{"formula": "W3Fe", "sg": "Cmmm, no. 65", "xc": "SevenNet-l3i5 (machine-learned potential)", "remark": "doubtful: it relaxed to a cell whose proportions differ from the given one's by over 8%", "volume per atom [Å³/atom]": 14.5}
{"formula": "Ni9In2Sb", "sg": "P-3m1", "xc": "AM05", "remark": "doubtful: it includes the strain energy of another functional's geometry", "enthalpy of mixing ΔH_mix from the Pm-3m end members Ni3In and Ni3Sb [meV atom⁻¹]": -23.31}
{"formula": "NbNi2Si2", "sg": "P4/mbm, no. 127", "xc": "LAK", "density of states within about 0.2 eV of the Fermi energy [states/eV per atom]": 0.607}
{"formula": "Cu5Ag3", "sg": "Amm2, no. 38", "xc": "GGA-PBEsol", "volume per atom [Å³/atom]": 13.4}
{"formula": "SrO4Br2", "sg": "Ccce, no. 68", "case": "at the lattice parameters of SrO4Cl2", "xc": "HSE06+D3", "remark": "without LO-TO splitting", "top zone-centre optical mode [cm-1]": 800}
{"formula": "1T-tin(IV) sulfide", "case": "shear strain of +0.75% between the [1-100] and [0001] directions", "xc": "rev-vdW-DF2", "remark": "without LO-TO splitting", "top zone-centre optical mode [cm-1]": 328, "experiment": "unstrained SnS2 (P-3m1): highest zone-centre phonon = 339 cm⁻¹ (single crystal, room-temperature far-infrared reflectivity)"}
{"formula": "SrAg3Ga", "sg": "I4mm, no. 107", "xc": "PBEsol+SOC", "density of states within about 0.2 eV of the Fermi energy [states/eV per atom]": 0.469}
{"formula": "Zr2NTe", "sg": "P6_3/mmc, no. 194", "xc": "LDA", "ΔEf [eV/atom]": -1.48}
{"formula": "V2Rh3", "sg": "Immm, no. 71", "xc": "GGA-PBEsol", "density of states within about 0.2 eV of the Fermi energy [states/eV per atom]": 1.064, "shear modulus (VRH average) [GPa]": 100.7, "isotropic Young's modulus in the Voigt–Reuss–Hill (VRH) scheme [GPa]": 267.6, "isotropic Poisson ratio (VRH)": 0.328, "longitudinal wave speed cL in a polycrystal [km/s]": 6.202, "transverse sound velocity vt of the polycrystalline aggregate [km/s]": 3.136}
{"formula": "Ca2CdWO6", "sg": "R3, no. 146", "xc": "GGA-PBEsol", "shear modulus (VRH average) [GPa]": 43.69, "isotropic Young's modulus in the Voigt–Reuss–Hill (VRH) scheme [GPa]": 116.7, "elastic constant C11 [GPa]": 216.1, "elastic constant C12 [GPa]": 118.2, "elastic constant C13 [GPa]": 75.40}
{"formula": "half-Heusler NbIrGe", "xc": "WC", "calculated E_gap [eV]": 0.60}
{"formula": "CaAl4O7", "sg": "C2/c", "xc": "mBEEF", "volume per atom [Å³/atom]": 12.5, "experiment": "volume = 12.40 Å³/atom (diffraction)"}